Calculated properties

r²SCAN+rVV10 gives AgNa2Sb in Cmcm, #63 a net magnetic moment μ of 0.00 μB/atom.
G0W0@r²SCAN predicts that Be2MgS3 in R3m, #160 has a calculated minimum direct band gap (G0W0+SOC) of 5.11 eV and a calculated E_g,dir − E_g (G0W0+SOC) of 0.66 eV.
r2SCAN gives YTlSiO4 in Pnma, #62 a net magnetic moment μ of 0.00 μB/atom.
AMSET without the carriers' screening of phonons (r²SCAN's bands fitted to HSE06's, with spin-orbit coupling) predicts that BeGeAs2 in I-42d, #122 has a Fröhlich scattering fraction for electrons in the impurity-free crystal at 600 K of 94 %, an AMSET n-type PF_best/PF_worst at 600 K and the optimal doping for the best axis of 1.5, a maximum n-type power factor along the best axis at 600 K (AMSET) of 39.3 μW/(cm K²), a σ (AMSET, n_e = 10¹⁹ cm⁻³, T = 600 K) of 192 S/cm and a μ_e (n = 10¹⁹ cm⁻³, 600 K, AMSET) of 120 cm2/V·s.
r2SCAN predicts that AlVTiN in P63mc, #186 has a formation enthalpy of -1.08 eV per atom.
r2SCAN gives LaNbO4 in P21/c a net magnetic moment μ of 0.00 μB/atom.
r2SCAN predicts that Al6RuMo4B4 in Immm, #71 (spin-orbit: if heavy) has a phonon-limited resistivity along the most conductive direction at room temperature of 16.26 μΩ-cm, a ratio of the largest to the smallest principal resistivity of 12.88, a phonon-limited resistivity at 77 K from the Ziman formula (r2SCAN, including any spin-orbit correction) of 2.60 μΩ-cm, a relative increase in electron-phonon resistivity with temperature at room temperature in r²SCAN (spin-orbit correction included, if any) of 0.435 % per K, a r2SCAN Drude scattering time τ of electrons at room temperature, including any SOC correction of 24.2 fs and a r2SCAN plasma energy including any spin-orbit correction of 2.59 eV.
r²SCAN+rVV10 gives the (10-12) surface of Sb2PTe3I3 in P31m, #157 a surface energy γ of 0.29 J m⁻².
Meep, on r²SCAN with the gap of HSE06 gives Sr2BaSbN in P63/mmc, #194 a wire-grid polarisation extinction ratio for 248 nm light of 28.7 dB and a wire-grid polarizer transmittance at 248 nm of 46 %.
strained cells' stresses (r²SCAN) gives MoPbO4 in I41/amd, #141 (temperature: 900, bands: hse06, carriers: electrons, doping: 19) a longitudinal elastic constant supplied to AMSET of 91 GPa.
strained cells' stresses (r²SCAN) predicts that ordered SnTe0.2S0.8 in Cc, #9 (temperature: 600, bands: hse06, carriers: holes, doping: 19) has a longitudinal elastic constant supplied to AMSET of 37 GPa.
r²SCAN's bands fitted to HSE06's (with spin-orbit coupling) gives SnZrTe3 in R-3, #148 an E_g of the adopted band structure in HSE06 with spin-orbit interaction of 0.37 eV.
r²SCAN+rVV10 predicts that Sn3PbSe4 in R3m, #160 has a shear modulus of 25 GPa and a Young's modulus of elasticity of 63 GPa.
r2SCAN gives NiCmO3 in Pnma, #62 (remark: the magnetic order is undecided) a maximum local magnetic moment of 6.36 μB, a J_s of 1.69 T, an abs((N_↑ − N_↓)/(N_↑ + N_↓)) at E_F of 100 % and an energy by which FM order is favored over the best competing order of 0.0 meV per magnetic atom.
HSE06 predicts that Ba3Ti3O6(BO3)2 in P-62m has an atomic volume of 12.7 A^3/atom. Measurements on it find a volume of 13.03 Å³/atom (diffraction).
the bands' velocities (r²SCAN, with PBEsol's spin-orbit correction) predicts that Pt3RhW2 in Cm, #8 has a r2SCAN plasma energy including any spin-orbit correction of 5.60 eV.
r2SCAN predicts that Al4Ge3O12 in C2/m (temperature: 300) has a κ_ph ∥ c (300 K, BTE, r2SCAN) of 17.51 W m-1 K-1.
r2SCAN predicts that RuPaGe in Pnma, #62 has a shear modulus of 48 GPa and a Young's modulus of elasticity of 130 GPa.
Boltzmann equation in r²SCAN+rVV10 gives KMgBO3 in P213 (temperature: 300) a r²SCAN+rVV10 κ_l,avg at room temperature of 2.65 W m-1 K-1, a lowest principal lattice thermal conductivity at room temperature from the phonon Boltzmann equation with r2SCAN force constants of 2.65 W m-1 K-1, a κ_ph anisotropy ratio (max/min, 300 K, r2SCAN-BTE) of 1.00, a mean fractional phonon linewidth at room temperature from r²SCAN Boltzmann transport calculations of 2.80 % and a ratio of coherence conductivity κ_c to total lattice thermal conductivity κ_L at room temperature (BTE with the r2SCAN functional) of 14.00 %.
r²SCAN+U gives Cu2MnTi2O8 in C2 a shear modulus of 69 GPa and a Young's modulus of elasticity of 178 GPa.
r²SCAN+rVV10 gives Sc2GaAl5 in P4/mmm a B_0 of 94 GPa.
r2SCAN predicts that Li4B3C5 in Pmm2 has a volumetric mass density of 2.27 g/cm³, a cohesive energy of 5.56 eV per atom and a Fermi-level density of states of 0.066 per eV per atom.
HSE06+D3 predicts that ThTeS in R3m, #160 has an atomic volume of 30.1 A^3/atom.
r²SCAN+U with the gap of HSE06, with independent particles gives Ti3Ta2V4WO20 in Cmm2 a k_film(193 nm) of 1.25 and a film RI at 193 nm of 2.25.
r2SCAN predicts that CuCo4InSe8 in F-43m has a shear modulus of 44 GPa and a Young's modulus of elasticity of 113 GPa.
r2SCAN gives Tl3PO4 in P63 a B_0 of 14 GPa.
r²SCAN+rVV10 predicts that In2AgLiTe4 in I-4, #82 has a shear modulus of 12 GPa and a Young's modulus of elasticity of 33 GPa.
HSE06 predicts that Ge5As4P25 in C2, #5 has a calculated smallest valence-to-conduction band separation at the same k-point of 0.85 eV and a calculated band gap with SOC of 0.85 eV.
r²SCAN+rVV10 predicts that the (0001) surface of SnBi2Te4 in R-3m, #166 has a surface energy γ of 0.15 J m⁻².
r2SCAN gives Fe4NaCsAs4 in P4/mmm, #123 a second-highest principal plasma energy divided by the highest of 1, a solar absorptance α_s (flat surface) of 64 %, a T_vis (daylight, 10 nm thick film) of 50 %, a quasi-static Q_LSPR (−ε_1/ε_2) at 555 nm of 0.00, an optical reflectivity at a wavelength of 555 nm of 30 % and a variation of reflectance R with polarisation at 555 nm of 4 points.
PBEsol gives normal spinel Al2MgO4 (temperature: 300) a κ_L in the highest-conductivity direction (BTE, PBEsol, 300 K) of 33.25 W m-1 K-1, a directionally averaged isotopically pure lattice thermal conductivity κ_lat at room temperature from the Boltzmann transport equation with the PBEsol functional of 33.63 W m-1 K-1, a four-phonon scattering fraction for heat-carrying phonons at room temperature (BTE, PBEsol) of 2.8 %, a phonon mean free path at 50% cumulative lattice thermal conductivity at room temperature (BTE, PBEsol) of 84.5 nm, a lattice thermal conductivity along the a axis at room temperature from the Boltzmann transport equation with the PBEsol functional of 33.25 W m-1 K-1 and a b-axis lattice thermal conductivity κ_lat at room temperature (PBEsol, phonon BTE) of 33.25 W m-1 K-1. As measured, Al2MgO4 (Fd-3m) has a thermal conductivity of 0.15 W/(cm K), or 15 W/(m K) (spinel, single crystal, 298 K).
r2SCAN predicts that ZnNiAs in F-43m, #216 (spin-orbit: if heavy) has a logarithmic average phonon frequency ω_log in r2SCAN, including any spin-orbit correction of 11.3 meV, a clean-limit London penetration depth (r2SCAN, with any spin-orbit correction) of 41 nm, a ξ_clean (r²SCAN, incl. spin-orbit coupling correction, if any) of 131 nm, a r2SCAN pairing gap variation over the Fermi surface, with spin-orbit correction if any of 37 % and a λ⟨ω²⟩ (r2SCAN, with any SOC correction) of 183 meV².